Computed values

[r2SCAN] MgFePt2 (space group P4/mmm), -0.5% biaxial strain in the (001) plane: lowest zone-center optical phonon frequency (negative if imaginary) = 78.52 1/cm
[PBEsol] Ge2ZnS2Te (space group P3m1), on the lattice of Ge2SnS2Te: average distance from each atom to its closest neighbor = 2.572 Å, mean distance d_avg of the 3 nearest atoms from the Zn site = 2.365 Å
[LDA] Sb2AsS2 (space group C2/m): V/N = 22.9 Å^3/atom; vs expt.: volume 24.04 Å³/atom (diffraction)
[HSEsol] Na2PdS2 (space group Cmc21): calculated band gap = 2.03 eV